Calculated properties

Q: What does Ziman's formula (on r2SCAN's electron-phonon coupling, with PBEsol's spin-orbit correction) give for tetragonal La$_4$SrTe$_5$ (I4/m, tetragonal) (spin-orbit: if heavy)?
A: The phonon-limited TCR at 300 K (r2SCAN, including any SOC correction) is 0.342 % per K.

Task: estimate the AMSET without the carriers' screening of phonons (r2SCAN's bands fitted to HSE06's, with spin-orbit coupling) result for epsilon-InSe (P$\bar{6}$m2, hexagonal).
Answer: μ$_e$ (AMSET, 600 K) 213 cm2/V·s, peak n-type thermoelectric power factor S²σ at 600 K from AMSET 5.3 μW/(cm K²), S (AMSET, n$_e$ = 10¹⁹ cm⁻³, T = 600 K) -150 uV/K, peak dimensionless figure of merit for electron carriers at 600 K with an assumed phonon thermal conductivity κ$_{ph}$ 0.26, second-best-axis μ$_n$ at 600 K computed with AMSET 193 cm2/V·s and electron POP scattering rate at 600 K (undoped crystal) 55.2 per ps

Task: estimate the r2SCAN+rVV10 result for β-VAg$_3$O$_4$.
Answer: average volume per atom 14.9 A^3/atom
As measured, VAg3O4 (C2/c) has a volume of 14.58 Å³/atom (100 K, diffraction).

Q: What does DFT-r2SCAN give for Ce3IrI3 (I4132)?
A: The net magnetic moment μ is 0.36 Bohr magnetons per atom.

Q: What does revTPSS give for CsCl-type MnHg (Pm-3m)?
A: The E$_{form}$ is 0.16 eV atom⁻¹.
Experiment gives it a formation enthalpy of -1 kcal/mol.

Q: What does PBEsol, on the structure from r2SCAN give for Ba2LaRuO6 (C2/m)?
A: The electronic part of the relative permittivity from the PBEsol functional is 7.57.

Q: What does DFT-r2SCAN give for the (102) face of tetragonal Ga$_4$GeSb$_2$Se (I$\bar{4}$, tetragonal)?
A: The surface energy per unit area is 0.59 J m-2.

Task: estimate the DFT-r2SCAN result for cubic Laves phase Fe$_2$Lu.
Answer: density 10.14 g/cm^3, energy above the convex hull of competing phases 5 meV per atom, cohesive energy 4.61 eV atom⁻¹ and density of states at the Fermi energy 1.01 per eV per atom

Task: estimate the DFT-HSE06 result for trigonal ordered Ga$_{0.5}$Al$_{0.5}$N (P3m1, trigonal).
Answer: κ$_{ph}$ at 300 K along the most thermally conductive direction, from the BTE at the HSE06 level 215.16 W m-1 K-1

Task: estimate the r2SCAN+rVV10 result for the (201) face of monoclinic RbC$_3$O$_3$ (C2/m, monoclinic).
Answer: IP 5.00 eV

Task: estimate the DFT-r2SCAN result for orthorhombic HfIr$_2$Si (Pnma, orthorhombic).
Answer: B$_0$ 253 GPa

Task: estimate the r2SCAN+rVV10 result for tetragonal SnHgK$_2$Te$_4$ (I$\bar{4}$2m, tetragonal).
Answer: E$_{form}$ -0.69 eV atom⁻¹

Q: What does DFT-r2SCAN give for orthorhombic Ti$_2$AlO$_5$ (Cmcm, orthorhombic)?
A: The maximum atomic magnetic moment μ$_{max}$ is 0.34 μB, the saturation magnetization is 0.13 T and the energy of the lowest non-ferromagnetic order relative to the ferromagnetic state is 5 meV per magnetic atom.

Task: estimate the DFT-r2SCAN result for orthorhombic ZnZr$_3$S (Cmcm, orthorhombic).
Answer: B$_0$ 121 GPa

Q: What does r2SCAN+rVV10 give for CuCdAlTe3 (Cm)?
A: The B$_0$ is 52 GPa.

Q: What does r2SCAN, from the optical spectrum give for hexagonal Hf$_4$AlN$_3$ (P6$_3$/mmc, hexagonal)?
A: The free-carrier plasma frequency ω$_p$ is 2.98 eV.

Task: estimate the DFT-HSE06 result for tetragonal Ga$_4$GeSb$_2$Te (I$\bar{4}$, tetragonal) (temperature: 300).
Answer: κ$_{ph}$ at 300 K along the most thermally conductive direction, from the BTE at the HSE06 level 13.50 W m-1 K-1, κ$_L$,avg (300 K, isotopically pure, BTE, HSE06) 13.02 W m-1 K-1, τ$_{4ph}$⁻¹/τ$_{tot}$⁻¹ for heat-carrying phonons at T = 300 K (HSE06, Boltzmann equation) 9.5 %, Λ at κ$_{cum}$/κ$_L$ = 0.5 (HSE06 phonon BTE, 300 K) 127.7 nm, aa component of the lattice thermal conductivity tensor at 300 K (phonon Boltzmann equation, DFT-HSE06) 13.50 W m-1 K-1 and phononic thermal conductivity κ$_{ph}$ parallel to the crystallographic b axis at 300 K from the BTE at the HSE06 level 13.50 W m-1 K-1

Task: estimate the Boltzmann equation in the hybrid HSE06 result for Ni2AuTeO6 (P1).
Answer: κ$_C$/(κ$_P$ + κ$_C$) at 300 K (phonon BTE, HSE06) 3.62 % and mean relative phonon linewidth at 300 K (BTE, HSE06) 2.04 %

Q: What does Boltzmann equation in r2SCAN give for rhombohedral AlGaZn$_3$O$_6$ (R3m, rhombohedral)?
A: The off-diagonal share of κ$_{lat}$ at 300 K with the r2SCAN meta-GGA is 2.42 %, the anisotropy factor κ$_{lat}$(max)/κ$_{lat}$(min) at T = 300 K from the BTE with the r2SCAN meta-GGA is 1.57, the smallest eigenvalue of the κ$_L$ tensor at 300 K (r2SCAN-BTE) is 10.15 W m-1 K-1, the mean fractional phonon linewidth ⟨Γ/ω⟩ at T = 300 K from r²SCAN is 1.9 % and the BTE-calculated mean phonon thermal conductivity κ$_{ph}$ at 300 K using the r²SCAN functional is 13.99 W m-1 K-1.

Task: estimate the DFT-r2SCAN result for monoclinic ScSe$_2$ (C2/m, monoclinic).
Answer: E$_{form}$ -1.58 eV atom⁻¹

Q: What does DFT-r2SCAN give for tetragonal Ta$_2$Si (I4/mcm, tetragonal)?
A: The photon-energy span of the hyperbolic band is 0.00 eV, the chroma C* is 1, the L* value is 77, the CIELAB a* is -1, the b* (yellowness/blueness) is 0.0 and the smallest principal plasma frequency ħω_p is 3.34 eV.

Q: What does r2SCAN+rVV10 give for the (112) face of orthorhombic RhNiGe (Pnma, orthorhombic) (treated as non-magnetic)?
A: The surface energy per unit area is 2.14 J m-2.

Q: What does DFT-r2SCAN give for tetragonal BaTe$_3$ (P$\bar{4}$2$_1$m, tetragonal)?
A: The effective electron mass m$_n$* in the direction of lowest mass is 0.43 m_0, the heaviest principal electron mass is 1.25 m_0, the energy of the next band above the CBM at the same k-point, relative to the CBM is 0.53 eV, the closest approach in energy of the next band to the lowest conduction band in the vicinity of the CBM is 0.39 eV, the magnitude of the exchange splitting of the conduction band edge is 0.00 eV and the lowest hole effective mass in any crystal direction is 1.13 m_0.

Q: What does DFT-r2SCAN give for Au2GaAlO4 (P-3m1)?
A: The E$_{form}$ is -1.70 eV atom⁻¹.